Simulation summary

r2SCAN+SOC gives Rb4ZnSb2 (space group R-3m) a theoretical minimum vertical band gap of 1.095 eV.
PET-OMAD-S (machine-learned potential) gives IrRhIn<sub>2</sub> (space group P4/mmm, #123) a maximum zone-centre phonon frequency ω<sub>max</sub> of the modelled cell of 204.8 cm-1 and an energy relative to the composition-weighted average of RhIn and IrIn in their Pm-3m forms of -2.181 meV/atom.
optB88-vdW predicts that RbAgAlF<sub>6</sub> (space group C2, #5) has an average DOS within approximately ±0.2 eV of the Fermi level of 0.764 states/eV per atom.
HSEsol predicts that GeSi<sub>2</sub> (space group P3m1, #156) (-2.4% uniaxial strain along [0001]) has a theoretical minimum vertical band gap of 1.517 eV.
DFT (PBEsol) gives Ba<sub>3</sub>Pt<sub>3</sub>AlZn<sub>2</sub>In<sub>3</sub> (space group Cm, #8) an E<sub>f</sub> of -0.57 eV atom⁻¹.
DFT (r2SCAN) gives NbAl<sub>2</sub> (space group Cmmm, #65) a D<sub>calc</sub> of 5.049 g/cm3, a mean nearest-neighbour distance of 2.701 angstrom, a lattice constant a of 3.938 angstrom, a length of lattice vector b of 12.49 angstrom, a cell parameter along the c axis of 3.927 angstrom and a mean distance between the niobium site and the 12 closest atoms of 2.859 angstrom.
DFT (r2SCAN) gives WRu<sub>2</sub>Li (space group Fm-3m, #225) an average DOS within approximately ±0.2 eV of the Fermi level of 0.684 states/eV per atom, a mean carrier speed at the Fermi energy of 4.319 10⁵ m/s, a free-carrier plasma energy averaged over all directions of 5.160 eV and a direction-averaged resistivity scaling figure of merit (ρ<sub>0λ</sub>) of 8.838 10⁻¹⁶ Ω m².
SCAN gives NbCu<sub>2</sub> (space group Immm, #71) a V/N of 13.7 Å³ per atom.
DFT (r2SCAN) gives Rh<sub>2</sub>CuAl<sub>4</sub> (space group P4/mmm, #123) (remark: doubtful) an average DOS within approximately ±0.2 eV of the Fermi level of 0.373 states/eV per atom.
hybrid DFT (HSE06) gives SiP (space group R3m) (on the lattice of GeP) a theoretical minimum vertical band gap of 2.291 eV. In the lab, unstrained SiP (Cmc21) shows a band gap of 1.71 eV.
PET-OMAD-S (machine-learned potential) gives NiCu<sub>2</sub>Zn (space group P4/mmm, #123) a bulk modulus B of 158 GPa.
rigid-ion Morse (force field) predicts that Ba3SnTi2O9 (space group P-3m1) (remark: without LO-TO splitting) has a highest optical phonon frequency at Γ of 757 cm-1.
DFT (r2SCAN) predicts that Rb<sub>2</sub>PdF<sub>5</sub> (space group P4/mmm, #123) has a lowest optical-branch frequency at the BZ center (negative for an imaginary mode) of 57.46 cm-1.
DFT (PBEsol) predicts that Ru2ZnAl3 (space group Cmmm) has a lowest optical-branch frequency at the BZ center (negative for an imaginary mode) of 86.63 cm-1.
PBEsol+U gives Mg<sub>2</sub>CdZnO<sub>4</sub> (space group P3m1, #156) an electron effective mass m* of 0.25 m_0.
PBEsol+D3(BJ) predicts that CuAgZnGeS<sub>4</sub> (space group I-4, #82) has an electron effective mass m* of 0.12 m_0.
HSE12s gives CaY2AlO (space group P4/mmm) a bulk modulus B of 79 GPa.
TPSS predicts that Ca<sub>2</sub>RhZn<sub>3</sub> (space group R-3m, #166) has a V/N of 18.5 Å³ per atom.
DFT (r2SCAN) gives MnCu2Sb (space group Fm-3m) a V/N of 15.5 Å³ per atom.
DFT (PBEsol) predicts that TiPt<sub>2</sub> (space group Cmcm, #63) has an average DOS within approximately ±0.2 eV of the Fermi level of 0.865 states/eV per atom, a Hill-averaged shear modulus G<sub>H</sub> of 52.11 GPa, an E<sub>Hill</sub> of 145.3 GPa, a direction-averaged resistivity scaling figure of merit (ρ<sub>0λ</sub>) of 10.79 10⁻¹⁶ Ω m², a Voigt-Reuss-Hill Poisson ratio ν<sub>VRH</sub> of 0.394 and a polycrystalline longitudinal sound velocity of 4.316 km/s.
DFT (PBEsol) predicts that Y2NiAg (space group Amm2) (on the lattice of Y2PtAg) has a lowest optical-branch frequency at the BZ center (negative for an imaginary mode) of 90.60 cm-1.
DFT-LDA gives B2 MgTl (space group Pm-3m) a V/N of 22.5 Å³ per atom. As measured, it has a volume of 23.88 Å³/atom (diffraction).
hybrid DFT (HSE06) gives Sr<sub>3</sub>PbS<sub>4</sub> (space group Pm-3m, #221) (remark: doubtful: it includes the strain energy of another functional's geometry) an energy relative to the composition-weighted average of PbS and SrS in their Fm-3m forms of -16.14 meV/atom.
DFT (r2SCAN) gives Na<sub>2</sub>AcYTeS<sub>3</sub> (space group Pm, #6) a D<sub>calc</sub> of 4.481 g/cm3, a mean nearest-neighbour distance of 2.859 angstrom, a lattice constant a of 7.276 angstrom, a length of lattice vector b of 4.269 angstrom, a cell parameter along the c axis of 7.554 angstrom and an angle β between the conventional lattice vectors a and c of 112.3 °.
DFT (r2SCAN) gives L12 NbCo<sub>3</sub> an average DOS within approximately ±0.2 eV of the Fermi level of 0.733 states/eV per atom and a mean carrier speed at the Fermi energy of 3.066 10⁵ m/s.
DFT (PBEsol) predicts that Cs<sub>3</sub>RbNa<sub>2</sub>As<sub>2</sub> (space group P3m1, #156) has a lowest optical-branch frequency at the BZ center (negative for an imaginary mode) of 35.49 cm-1.
HSEsol predicts that CaLaCoGa (space group F-43m, #216) (remark: not the ground state; without LO-TO splitting) has a highest optical phonon frequency at Γ of 187 cm-1.
hybrid DFT (HSE06) predicts that Sn<sub>2</sub>Ge<sub>3</sub>S<sub>2</sub>Te<sub>3</sub> (space group Cm, #8) (-1% uniaxial strain along [100]) (remark: without LO-TO splitting) has a highest optical phonon frequency at Γ of 253 cm-1.
DFT-LDA predicts that PdAu2Sn4 (space group R-3m) has a V/N of 22.3 Å³ per atom.
DFT (r2SCAN) predicts that TiBiS2 (space group P-6m2) (+3.6% shear strain between [11-20] and [0001]) has an average DOS within approximately ±0.2 eV of the Fermi level of 0.279 states/eV per atom, a spin polarisation of the electronic states near the Fermi level of 5.40 %, a max. atomic spin moment m<sub>s</sub> of 0.695 μB, a strain energy E<sub>s</sub> of 0.683 meV/atom and a shear stress τ of 0.284 GPa.
DFT (PBEsol) gives YInS<sub>3</sub> (space group Pnma, #62) an average ε<sub>∞</sub> of 8.598 and an orientationally averaged refractive index in the long-wavelength limit of 2.932.
DFT (r2SCAN) gives AgZn<sub>3</sub>InS<sub>5</sub> (space group P1, #1) (at 4 GPa) an ε<sub>s</sub> of 8.4.